Calculated properties

compound  symmetry  system  experiment  functional  remark  computed widest gap near the Fermi level [eV]  computed gap between filled and empty levels [eV]
ordered In₀.₅Ga₀.₅Te  -  2D slab  -  PBEsol  -  1.382  1.382
ordered Sn₀.₇₅Si₀.₂₅O₂  R3̄, rhombohedral  -  -  PBE0@PBE  -  3.256  3.256
RbCuTe  P4/nmm  Zn substituting for Cu, under +1% of biaxial strain in the (001) plane, 1 in 8  -  PBE  -  0.210  0.000
ordered Sn₀.₂₅Ge₀.₇₅Se  Pm, monoclinic  neutral Va_{Se} defect (site 4 of 4), supercell of 32 atoms  -  HSE06@PBE  -  0.837  0.837
B₂CS  R3m, rhombohedral  neutral Va_{S} defect, supercell of 28 atoms  -  PBEsol  -  1.583  1.583
copper aluminum gallium sulfide Cu₂AlGaS₄  P3̄m1, trigonal  neutral Va_{Ga} defect, supercell of 32 atoms  -  PBE+D3(BJ)  doubtful: the moment doesn't fit the electron count, so bands are partly filled on this k-mesh  0.719  0.000
Na₂GeO₃  Cm, monoclinic  Sb_{Ge} defect, 1 out of 6  -  PBE  -  1.815  0.159
Ga2PAs  Cm  neutral As vacancy (site 2 of 2), 32-atom cell  undoped Ga2PAs (alloy, F-43m): band gap 2.0 eV (300 K)  r²SCAN  -  0.914  0.000